DFT results

We ran DFT-PBEsol on HfTaC2 (#166) and found that its unit-cell parameter a is 3.195 Å, its c is 15.71 Å, its ρ is 13.75 g/cc and its nearest-neighbor distance averaged over all atoms is 2.248 Å. In the lab, Ta0.5Hf0.5C (alloy, rock salt, Fm-3m) shows a density of 13.6 g/cm³ (X-ray diffraction).
When Ga2SeS (#156) (+2% uniaxial strain along [11-20], other dimensions held) is calculated with PBE+D3(BJ), the nearest-neighbor distance averaged over all atoms is 2.421 Å, the minimum distance from S to its nearest neighbors is 2.382 Å and the longest S–neighbour distance in the first coordination sphere is 2.396 Å.
When Ga3AsSb2 (I-4m2) (on the lattice of In3AsSb2) is calculated with PBEsol+D3(BJ), the theoretical E_gap is 0.0 eV.
We ran DFT-PBEsol on CaIn2Si2 (P4mm) and found that its volume is 27 Å3/atom.
When Ge3Si5C4 (P3m1) is calculated with PET-OMat-S (machine-learned potential) (remark: without LO-TO splitting), the ω_max(Γ) is 819 cm-1.
We ran DFT-PBE on CoPt2PdSi4 (#6) (-1% biaxial strain in the (100) plane) and found that its longest Pt–neighbour distance in the first coordination sphere is 2.907 Å and its out-of-plane strain normal to (100) is 0.926 %.
When WTeO6 (#123) is calculated with MACE-MPA-0 (machine-learned potential), the volume is 14 Å3/atom.
When Ni3GeSi2 (Pmm2) is calculated with RPBE, the average DOS within approximately ±0.4 eV of the Fermi level is 0.303 states/eV per atom.
We ran PBE+D3(BJ) on Ga3B3N5As (#156) (-1.6% biaxial strain in the (0001) plane) and found that its volume is 10 Å3/atom.
We ran PET-MAD-S 1.6+D3(BJ) (machine-learned potential) on Al8Te2Se3S3 (#156) (remark: without LO-TO splitting) and found that its ω_max(Γ) is 454 cm-1.
We ran SevenNet-l3i5 (machine-learned potential) on SrPbTi2O6 (Pmn21) and found that its frequency of the highest optical mode at Γ in the computed cell is 785.6 cm-1.
We ran MACE-MPA-0 (machine-learned potential) on TaRuO4 (#14) and found that its volume is 11 Å3/atom.
When SnSi2O6 (#5) (on the lattice of GeSi2O6) is calculated with mBJ, the electron effective mass is 0.71 m0.
We ran PBE+D3(BJ) on lithium hydride (#225) (+3% uniaxial strain along [110], other dimensions held) and found that its theoretical E_gap is 2.8 eV.
We ran DFT-PBEsol on In2Al2AsSb3 (Pmm2) (+1.6% biaxial strain in the (100) plane, other dimensions held) and found that its elastic strain energy is 5.626 meV per atom and its direction-averaged in-plane stress σip (positive for tension) is 1.819 GPa.
When NbTiCoSi2 (#119) is calculated with PET-OMat-S (machine-learned potential), the formation energy is -0.4 eV per atom.
We ran PBE+D3(BJ) on WMoS4 (#8) and found that its volume is 17 Å3/atom.
We ran SCAN on a two-dimensional crystal of Bi2Te2Se and found that its theoretical minimum direct band gap is 1.315 eV.
When KTiSn2O6 (#38) is calculated with SevenNet-0 (machine-learned potential), the lowest optical phonon frequency at Γ (imaginary shown as negative) is 33.51 cm-1.
We ran PW91 on LiBiCr4O8 (#119) and found that its maximum site-projected spin moment is 2.729 μB.
We ran DFT-PBEsol on MgGa2S2Se2 (#5) and found that its average of the 4 shortest interatomic distances from the Mg site is 2.520 Å.
When ScInAl2O6 (#164) (+1% uniaxial strain along [11-20]) is calculated with DFT-PBE, the theoretical E_gap is 2.9 eV.
When Ti3Cu2Al2 (#107) (-4.5% biaxial strain in the (001) plane, other dimensions held) is calculated with DFT-PBEsol, the average DOS within approximately ±0.2 eV of the Fermi level is 0.665 states/eV per atom, the elastic strain energy is 56.09 meV per atom and the direction-averaged in-plane stress σip (positive for tension) is -14.88 GPa.
We ran DFT-PBEsol on lanthanum lutetium oxide (#156) (on the lattice of YLuO3) and found that its lowest optical phonon frequency at Γ (imaginary shown as negative) is 116.4 cm-1, its average high-frequency dielectric constant is 4.738, its mean long-wavelength refractive index is 2.177 and its refractive index difference ne − no is -0.030.
We ran MS2 on CTe3Se (#8) and found that its average DOS within approximately ±0.2 eV of the Fermi level is 0.267 states/eV per atom.
We ran DFT-r2SCAN on VHI (#194) (at 2 GPa) and found that its theoretical E_gap is 0.0 eV.
We ran HSE06@PBE on cristobalite-type boron arsenate (+3% biaxial strain in the (001) plane) and found that its theoretical minimum direct band gap is 6.639 eV.
When B33 ZrNi (Cmcm) (-0.8% biaxial strain in the (001) plane) is calculated with PET-OMAD-S (machine-learned potential), the volume is 16 Å3/atom. Experiment gives unstrained ZrNi (Cmcm) a volume of 16.65 Å³/atom (diffraction).
We ran DFT-PBEsol on defect chalcopyrite mercury gallium sulfide and found that its formation energy is -0.6 eV per atom.
When Sr2BN2I (#166) is calculated with PET-OMAD-S (machine-learned potential), the c44 is 4.38 GPa, the ν_VRH is 0.375, the longitudinal sound speed in the polycrystalline material is 3.767 km/s, the isotropic aggregate VS is 1.684 km/s and the Debye characteristic temperature from elastic data is 199.9 K.
When Mg3HgSTe3 (#25) (-1% uniaxial strain along [100]) is calculated with DFT-PBE, the electron effective mass is 0.16 m0.
We ran vdW-DF-cx on Pt3NiGe2Si2 (#6) and found that its average DOS within approximately ±0.4 eV of the Fermi level is 0.289 states/eV per atom.